DFT results

compound & case & method & mean atomic volume [A^3/atom] & observed \\
\hline
alpha-silicon nitride & -1% equibiaxial strain in (0001) & PBE & 10.5 & unstrained Si3N4 (P31c): volume = 10.49 Å³/atom (diffraction) \\